- LaMnGe [P4/nmm]: HSE06 theoretical band gap 0.0 eV
- tetragonal Be2SSe [No. 115], at 4 GPa: r2SCAN minimum optical phonon frequency ω_min at the Γ point (imaginary modes negative) 191.2 cm^-1, lattice thermal conductivity at 300 K, averaged over x, y and z 95.59 W/m·K, phonon thermal conductivity perpendicular to the c-axis at 300 K 103.9 W/m·K, lattice contribution to the c-axis thermal conductivity at 300 K 78.94 W/m·K, κl,avg (300 K, no isotope scattering) 133.8 W/m·K
- cubic La2ZnGe [No. 225]: HSE06 (remark: without LO-TO splitting) maximum zone-center phonon frequency (no LO-TO splitting) 138 cm^-1
- rhombohedral Ba4OSe3 [No. 166]: PBEsol electron effective mass 0.42 m_0
- trigonal InGa2AsSb2 [No. 156]: BEEF-vdW formation enthalpy -0.1 eV per atom
- tetragonal Na2SrSbH [No. 123]: vdW-DF2 formation enthalpy -0.6 eV per atom
- Mg3CdO4 [R-3m]: PBEsol minimum optical phonon frequency ω_min at the Γ point (imaginary modes negative) 107.0 cm^-1, direction-averaged optical dielectric constant 3.912, static refractive index n(0) averaged over directions 1.978, ne − no 0.012
- Cd2Zn3SSe4 [R3m], -1.5% biaxial strain in the (11-20) plane: r2SCAN (remark: without LO-TO splitting) maximum zone-center phonon frequency (no LO-TO splitting) 325 cm^-1
- Hf2AgCu [P4mm]: PET-MAD-S 1.6 (machine-learned potential) isotropic shear modulus μ (Hill approximation) 52.07 GPa, aggregate Young's modulus Y (VRH) 136.8 GPa, C11 162.7 GPa, C12 107.0 GPa, C13 99.84 GPa, C33 159.6 GPa
- orthorhombic Zn3RhGa2 [No. 71]: MACE-MPA-0 (machine-learned potential) minimum optical phonon frequency ω_min at the Γ point (imaginary modes negative) 39.00 cm^-1
- MgCd2SSe2 [Cmc21]: WC (remark: doubtful: it includes the strain energy of another functional's geometry) formation enthalpy -0.8 eV per atom
- tetragonal Ti3MnFe2 [No. 123], at 4 GPa: MGGAC electronic density of states near the Fermi level (within about 0.2 eV) 0.425 states/eV per atom, spin polarization ratio near the Fermi energy -55.29 %, max. atomic spin moment ms 1.152 Bohr magnetons
- monoclinic GdSbO4 [No. 13]: r2SCAN minimum optical phonon frequency ω_min at the Γ point (imaginary modes negative) 101.8 cm^-1
- monoclinic HfZr2O6 [No. 8]: r2SCAN+D3(BJ) ε(0) 21
- trigonal Zr5S2Se6Te2 [No. 156]: rVV10 average volume per atom 26 Å³ per atom
- tetragonal La2PtNiN [No. 123]: PET-OMat-S (machine-learned potential) (remark: without LO-TO splitting) maximum zone-center phonon frequency (no LO-TO splitting) 674 cm^-1
- Nb4Ir4Ga2BiSb [I-4]: HSE06 theoretical min. direct gap 1.038 eV
- triclinic ZrAuBr6 [No. 2]: r2SCAN+D3(BJ) formation enthalpy -1.2 eV per atom
- cubic ScPdP [No. 216]: mBEEF electron effective mass 0.82 m_0
- orthorhombic PbGe3Si [No. 44], -1.5% uniaxial strain along [010]: PBEsol average volume per atom 25 Å³ per atom
- tetragonal BaSc2Y [No. 123]: HSE06 minimum optical phonon frequency ω_min at the Γ point (imaginary modes negative) 61.08 cm^-1
- orthorhombic Pb3CdSeTe3 [No. 38]: BLYP (remark: doubtful: it relaxed to a cell whose proportions differ from the given one's by over 8%) direction-averaged hole mass mh (harmonic mean) 0.317 m_0
- tetragonal LaCuGa2Al [No. 119]: r2SCAN volumetric mass density 6.394 g/cm^3, ⟨dNN⟩ 2.681 Å, a-axis lattice constant 4.221 Å, unit-cell parameter c 10.75 Å, mean Cu-site bond distance (CN = 4) 2.543 Å
- tetragonal MgMnCo4Au2N2 [No. 139]: PBEsol magnetic moment per atom 0.7 μB per atom
- monoclinic VFe [No. 15]: r2SCAN (remark: doubtful) average volume per atom 12 Å³ per atom [expt.: VFe (Pm-3m): volume 12.32 Å³/atom (diffraction)]
- tetragonal Ru2GeZn [No. 123]: HSE06 formation enthalpy -0.2 eV per atom
- rhombohedral Zr3V3N4 [No. 155]: PBEsol B0 244 GPa
- trigonal TiAl2Si2 [No. 164]: PET-MAD-S 1.6 (machine-learned potential) (remark: without LO-TO splitting) maximum zone-center phonon frequency (no LO-TO splitting) 397 cm^-1
- rhombohedral KInCl3 [No. 146], +1% biaxial strain in the (0001) plane, other dimensions held: PET-OMAD-S (machine-learned potential) energy difference ΔE with respect to the unstrained lattice 0.943 meV per atom, average of the two in-plane principal stresses (tension taken as positive) 0.473 GPa
- ScSi2 [Cmcm]: HSE06 average volume per atom 17 Å³ per atom [expt.: ScSi2 (P6/mmm): volume 14.97 Å³/atom (diffraction)]
- trigonal Ti6O [No. 162], +2% uniaxial strain along [11-20]: HISS electronic density of states near the Fermi level (within about 0.2 eV) 0.445 states/eV per atom, energy difference ΔE with respect to the unstrained lattice 4.088 meV per atom, uniaxial stress σ (positive in tension) 4.309 GPa
- rhombohedral Lu2NS [No. 160], on the lattice of Sc2NS: PBEsol phonon-limited in-plane resistivity ρab at 300 K 15.03 μΩ cm, phonon resistivity ρph parallel to c at T = 300 K 74.28 μΩ cm, electron-phonon coupling parameter 0.295, electronic mean free path ℓ at 300 K 7.958 nm